DFT results

## monoclinic Na<sub>5</sub>ReO<sub>6</sub> (space group C2/m), Mg substitutional on Na (site 1 of 3), 20% Mg
PBE results
lattice constant a: 5.484 Å
lattice constant b: 9.492 Å
lattice constant c: 5.717 Å
mean distance from the doped site to its 6 nearest neighbours: 2.146 Å
change in volume per atom: -6.222 %

## tin, (100) slab, about 9 Å thick
PBEsol results
lattice constant a: 3.161 Å
lattice constant b: 5.811 Å
mean distance to the nearest neighbour: 3.001 Å
height between the outermost atoms: 5.565 Å

## monoclinic TiVTe<sub>4</sub> (space group P2/m)
PBE+D3(BJ) results
lattice constant a: 6.334 Å
lattice constant b: 3.644 Å
lattice constant c: 6.340 Å
density: 6.912 g/cm³
mean distance to the nearest neighbour: 2.708 Å
β of the conventional cell: 90.21 °

## trigonal MgZnO<sub>2</sub> (space group P3m1), F substitutional on O (next to 1 Mg and 3 Zn), 5.56% F
PBE results
lattice constant a: 3.315 Å
lattice constant c: 5.249 Å
mean distance from the doped site to its 4 nearest neighbours: 2.208 Å
change in volume per atom: 2.002 %

## tetragonal cobalt distannide (space group I4/mcm), Bi substitutional on Sn, 1 in 16
PBEsol results
lattice constant a: 6.289 Å
lattice constant c: 5.448 Å
mean distance from the doped site to its 15 nearest neighbours: 3.160 Å
change in volume per atom: 1.224 %

## C15 LaNi<sub>2</sub>
PBE results
lattice constant a: 7.372 Å
expt.: a = 7.312 Å (diffraction)

## cubic Sn<sub>7</sub>Ge (space group P-43m), Ga substitutional on Ge, 1 in 4
PBE results
lattice constant a: 6.544 Å
mean distance from the doped site to its 4 nearest neighbours: 2.713 Å
change in volume per atom: -0.170 %

## hexagonal TaFe<sub>2</sub> (space group P6<sub>3</sub>/mmc), Zn substitutional on Fe (site 2 of 2), 4.17% Zn
PBEsol results
remark: doubtful
lattice constant a: 4.710 Å
lattice constant c: 7.772 Å
mean distance from the doped site to its 6 nearest neighbours: 2.430 Å
change in volume per atom: 1.028 %

## Pb2Ge5Si5 (space group P3m1)
PBEsol results
lattice constant a: 4.079 Å
lattice constant c: 20.07 Å

## rhombohedral Mg<sub>2</sub>SiGeO<sub>6</sub> (space group R3), Ga substitutional on Si, 1 in 4
r²SCAN results
lattice constant a: 4.881 Å
lattice constant c: 13.67 Å
mean distance from the doped site to its 6 nearest neighbours: 1.971 Å
change in volume per atom: 2.089 %

## tetragonal Sr<sub>2</sub>NiTeO<sub>6</sub> (space group I4/m), Ba substitutional on Sr, 1 in 6
PBEsol results
remark: not the ground state
lattice constant a: 5.546 Å
lattice constant c: 8.077 Å
mean distance from the doped site to its 8 nearest neighbours: 2.728 Å
change in volume per atom: 1.229 %

## calcite-type zinc carbonate, Sb substitutional on Zn, 1 in 6
PBE results
lattice constant a: 4.771 Å
lattice constant c: 16.11 Å
mean distance from the doped site to its 6 nearest neighbours: 2.470 Å
change in volume per atom: 8.149 %

## SnSiGe2 (space group Cm)
PBEsol results
lattice constant a: 13.62 Å
lattice constant b: 4.116 Å
lattice constant c: 11.69 Å
density: 4.905 g/cm³
mean distance to the nearest neighbour: 2.480 Å
β of the conventional cell: 115.1 °

## monoclinic SnGeO<sub>4</sub> (space group P2<sub>1</sub>/c)
PBE results
lattice constant a: 5.541 Å
lattice constant b: 4.693 Å
lattice constant c: 5.556 Å
density: 6.351 g/cm³
mean distance to the nearest neighbour: 1.936 Å
β of the conventional cell: 112.5 °

## Cs2HgGeCl6 (space group Amm2)
PBEsol results
lattice constant a: 10.46 Å
lattice constant b: 7.476 Å
lattice constant c: 7.504 Å

## hexagonal Ge<sub>3</sub>Si<sub>3</sub>N<sub>8</sub> (space group P-6), Ce substitutional on Si, 1 in 6
PBE results
lattice constant a: 8.123 Å
lattice constant c: 3.101 Å
mean distance from the doped site to its 4 nearest neighbours: 2.147 Å
change in volume per atom: 6.533 %